| formula | space group | functional | enthalpy of formation [eV per atom] | lab value |
|---|---|---|---|---|
| Ba3Ho2P4S16 | Pbcn, No. 60 | optB86b-vdW | -1.25 | - |
| L12-ordered CrPt3 | - | PET-OMATPES (a learned potential that was trained on r2SCAN), at its own relaxed structure and not DFT's | -0.41 | - |
| Pb5S2I6 | C2/m, No. 12 | HSE06 | -0.68 | - |
| Ruddlesden-Popper Ba3Zr2S7 | P42/mnm, No. 136 | B3LYP | -2.17 | - |
| C49 zirconium disilicide | - | OFR2 | -0.65 | formation enthalpy = -159 kJ/mol (C49, 298 K) |
| ilmenite sodium bismuthate | - | vdW-DF-cx | -1.23 | - |
| CsCl-type TiCo | - | optB86b-vdW | -0.41 | formation enthalpy = -82.6 kJ/mol, or -0.428 eV/atom (298 K, direct synthesis calorimetry) |
| half-Heusler HfCoSb | F-43m, No. 216 | BEEF-vdW | -0.61 | - |